1. ordered In₀.₂₅Ga₀.₇₅P₀.₂₅Sb₀.₇₅ (P3m1), uniaxial strain ∥ [0001]: +2%, transverse dimensions constant: PBEsol (remark: without LO-TO splitting) highest Γ-point phonon frequency 319 cm⁻¹
2. PdRb₂OSe (Imm2): PET-OMat-S (machine-learned potential) (remark: without LO-TO splitting) highest Γ-point phonon frequency 388 cm⁻¹
3. PbCaSr₂Te₄ (P2/m), uniaxial [001] strain of +1.5%: PBEsol (remark: without LO-TO splitting) highest Γ-point phonon frequency 175 cm⁻¹
4. GaB₃Sb₃As (Pmm2): PET-MAD-S 1.6 (machine-learned potential) (remark: without LO-TO splitting) highest Γ-point phonon frequency 611 cm⁻¹
5. NbTiF₆ (Fm-3m): r2SCAN (remark: doubtful: the run may have ended in a false, metastable or unconverged electronic or spin state; without LO-TO splitting) highest Γ-point phonon frequency 516 cm⁻¹
6. TlRb₂I₃ (Immm), (001) plane strained biaxially by +0.75%: r2SCAN (remark: without LO-TO splitting) highest Γ-point phonon frequency 83 cm⁻¹
7. WY₆O₁₂ (R-3), uniaxial [0001] strain of -2.4%: PBEsol (remark: without LO-TO splitting) highest Γ-point phonon frequency 801 cm⁻¹
8. Al₂Pd (Fm-3m): LDA (remark: without LO-TO splitting) highest Γ-point phonon frequency 288 cm⁻¹
9. MoTi₂B₂ (P4/mbm): HSE06 (remark: without LO-TO splitting) highest Γ-point phonon frequency 700 cm⁻¹
10. MoSSe (P2₁/m), in the ZrSSe lattice: rVV10 (remark: without LO-TO splitting) highest Γ-point phonon frequency 360 cm⁻¹; vs expt.: MoSSe (Janus 2H-type monolayer, P3m1): highest zone-centre phonon = 441 cm⁻¹ (monolayer, 298 K, Raman)
11. zinc-blende cadmium telluride (F-43m), applied [001]–[110] shear of +1.5%: r2SCAN (remark: without LO-TO splitting) highest Γ-point phonon frequency 137 cm⁻¹; vs expt.: unstrained CdTe (F-43m): highest zone-centre phonon = 141 cm⁻¹ (Raman scattering)
12. ordered Mg₀.₇₅Hg₀.₂₅Te (P-43m), uniaxial [001] strain of -1.5%: AM05 (remark: without LO-TO splitting) highest Γ-point phonon frequency 278 cm⁻¹
13. BaCaBeSb2 (Cmc21), at 1 GPa: PBEsol (remark: without LO-TO splitting) highest Γ-point phonon frequency 375 cm⁻¹
14. ordered Mg₀.₂₅Zn₀.₇₅O (P-4m2), in the CdZn₃O₄ lattice: PBEsol (remark: without LO-TO splitting) highest Γ-point phonon frequency 545 cm⁻¹
15. YScN₂ (Pmmn): PET-OMAD-S (machine-learned potential) (remark: without LO-TO splitting) highest Γ-point phonon frequency 588 cm⁻¹
16. O1-nickel dioxide: rev-vdW-DF2 (remark: without LO-TO splitting) highest Γ-point phonon frequency 634 cm⁻¹
17. Cu₄Ti₃Ge₂ (P-62m): MACE-MPA-0 (machine-learned potential) (remark: without LO-TO splitting) highest Γ-point phonon frequency 251 cm⁻¹
18. BeRbP (P-6m2), in the RbBeAs lattice: r2SCAN (remark: without LO-TO splitting) highest Γ-point phonon frequency 492 cm⁻¹
19. AlGaTe₃ (R32): PBEsol (remark: without LO-TO splitting) highest Γ-point phonon frequency 263 cm⁻¹
20. NbSr₂O₄ (I4/mmm), uniaxial [110] strain of +1%: r2SCAN (remark: without LO-TO splitting) highest Γ-point phonon frequency 619 cm⁻¹
21. SnPb₃S₂Se₂ (Cmmm), external pressure of 2 GPa: optPBE-vdW (remark: without LO-TO splitting) highest Γ-point phonon frequency 218 cm⁻¹
22. AlCuMg (P-62m): HSE06 (remark: without LO-TO splitting) highest Γ-point phonon frequency 348 cm⁻¹
23. AuPdCa₂ (Fm-3m): PBEsol (remark: without LO-TO splitting) highest Γ-point phonon frequency 216 cm⁻¹
24. Ni₂Ge (dinickel germanide) (P6₃/mmc), (11-20) plane strained biaxially by +0.5%: PBEsol (remark: without LO-TO splitting) highest Γ-point phonon frequency 300 cm⁻¹
25. AlCuCOCl₄ (P-1), uniaxial [100] strain of +1%: PET-OMat-S+D3(BJ) (machine-learned potential) (remark: without LO-TO splitting) highest Γ-point phonon frequency 2124 cm⁻¹
26. AuIn₃Sb₄ (I-42m): MACE-MPA-0 (machine-learned potential) (remark: without LO-TO splitting) highest Γ-point phonon frequency 154 cm⁻¹
27. ordered Mg₀.₇₅Zn₀.₂₅O (C2/m), (100) plane strained biaxially by +1.5%: PBEsol (remark: without LO-TO splitting) highest Γ-point phonon frequency 534 cm⁻¹
28. ordered In₀.₅Al₀.₅Te (Cc): PBEsol (remark: without LO-TO splitting) highest Γ-point phonon frequency 321 cm⁻¹
29. AgPtW (P4/nmm), (001) plane strained biaxially by -1.2%: EAM (force field) (remark: without LO-TO splitting) highest Γ-point phonon frequency 174 cm⁻¹
30. ordered Ge₀.₈Sn₀.₂ (R3m): r2SCAN (remark: without LO-TO splitting) highest Γ-point phonon frequency 279 cm⁻¹
31. AuPtRhHf (Pmmm): PBEsol (remark: without LO-TO splitting) highest Γ-point phonon frequency 196 cm⁻¹
32. Li₂AgAsS₄ (I-42m): PBEsol (remark: without LO-TO splitting) highest Γ-point phonon frequency 403 cm⁻¹